Calculated properties

formula	space group	case	method	remark	result	lab value
monoclinic ordered Mo₀.₇₅W₀.₂₅O₃	Cm, #8	4 GPa	HSE06	-	computed minimum vertical band gap 2.320 eV	-
tetragonal Li₂ZnGeTe₄	I-4, #82	-	BLYP	-	computed minimum vertical band gap 0.950 eV	-
rhombohedral ZnInAsTe	R3m, #160	same cell size and shape as ZnInAsSe	TASK	-	computed minimum vertical band gap 1.508 eV	-
Zn2SSe	I-42d	+0.5% biaxial strain in the (110) plane	r2SCAN+D4	-	computed minimum vertical band gap 2.266 eV	-
MgTe	Fm-3m	at 1 GPa	SCAN	-	computed minimum vertical band gap 2.881 eV	MgTe (F-43m) at ambient pressure: band gap 3.67 eV (2 K)
double perovskite MgLa₂GeO₆	-	-	GW (G0W0 from HSE06)	-	computed minimum vertical band gap 6.956 eV	-
orthorhombic In₆AsSb₅	Pmm2, #25	same cell size and shape as Ga₆AsSb₅	HSE06	-	computed minimum vertical band gap 1.091 eV	-
Pb2SeTe	P-3m1	-	TPSSh	-	computed minimum vertical band gap 1.464 eV	PbSe0.5Te0.5 (alloy, Fm-3m): band gap 0.3 eV (300 K, optical gap)
cubic Sr₂AuAs	Fm-3m, #225	-	HSE06	-	computed minimum vertical band gap 1.066 eV	-
tetragonal WO₃	P-42₁m, #113	biaxial ε∥ = -0.75%, (100) plane	HSE06	-	computed minimum vertical band gap 2.739 eV; strain energy per atom -0.163 meV per atom; average in-plane stress (σxx + σyy)/2 (tensile > 0) 0.039 GPa	unstrained WO3 (P21/c): smallest direct gap 3.5 eV (direct optical gap, photoelectrochemical)
rhombohedral RbLaIn₂Cl₆	R3, #146	biaxial ε∥ = +1.6%, (10-10) plane	r2SCANh	-	computed minimum vertical band gap 4.621 eV	-
monoclinic Pt₃TeS₅	Cm, #8	-3% uniaxial strain parallel to [010]	r2SCAN+D3(BJ)	-	computed minimum vertical band gap 0.263 eV	-
tetragonal Mg₂CdZnO₄	P-4m2, #115	+1% uniaxial strain parallel to [001]	M06-SX	-	computed minimum vertical band gap 3.172 eV	-
monoclinic Ge₆S₅Se	C2/m, #12	-	r²SCAN	doubtful: the gap is so narrow that the bands may be crossed or inverted	computed minimum vertical band gap 0.060 eV	-
chalcopyrite AgGaTe₂	-	-2.25% uniaxial strain parallel to [110]	GW (G0W0 from HSE06)	-	computed minimum vertical band gap 1.448 eV	unstrained AgGaTe2 (chalcopyrite, I-42d): band gap 1.35 eV
tetragonal Al₄PAs₂Sb	I-42m, #121	+2% uniaxial strain parallel to [100]	SCAN	-	computed minimum vertical band gap 1.390 eV	-
LiNbTeO6	R3	-	TASK	-	computed minimum vertical band gap 3.595 eV	-
monoclinic Ga₃GeCN₃	Pm, #6	4.5 GPa	HSE12	-	computed minimum vertical band gap 3.816 eV	-
monoclinic Sr₂AgCuS₄	C2/m, #12	-	r2SCAN+rVV10	-	computed minimum vertical band gap 0.698 eV	-
ZrTi2Pt3Si3	P3m1	-	HSE06	-	computed minimum vertical band gap 2.216 eV	-
CuPt-ordered Ga₀.₅Al₀.₅As	-	biaxial ε∥ = -0.75%, (0001) plane	HSE12s	-	computed minimum vertical band gap 1.934 eV	-
AgNCO	P21/m	-4.5% uniaxial strain along [100]	r2SCAN+D3(BJ)	-	computed minimum vertical band gap 3.545 eV	-
alpha-Cs₃Sb₂Cl₉	P-3m1, #164	-	HSE06	-	computed minimum vertical band gap 3.197 eV	Cs3Sb2Cl9 (orthorhombic beta phase, Pnma): optical gap 2.86 eV (UV-vis absorption)
HfSnO4	Cmmm	-4.5% biaxial strain in the (001) plane, other dimensions held	MVS	-	computed minimum vertical band gap 4.094 eV	-